DFT results

crystal & symmetry & case & method & remark & V/N [Å^3/atom] & experiment \\
\hline
Ba2LaNbO6 & C2/m & - & PET-OMat-S (machine-learned potential) & - & 16.7 & volume = 15.61 Å³/atom (300 K, diffraction) \\
titanium(IV) sulfide & P6$_3$/mmc & [0001] axis strained uniaxially by -1.5% & GFN1-xTB (tight binding) & doubtful: it relaxed to a cell whose proportions differ from the given one's by over 8% & 16.9 & unstrained TiS2 (C2/m): volume = 39.12 Å³/atom (diffraction) \\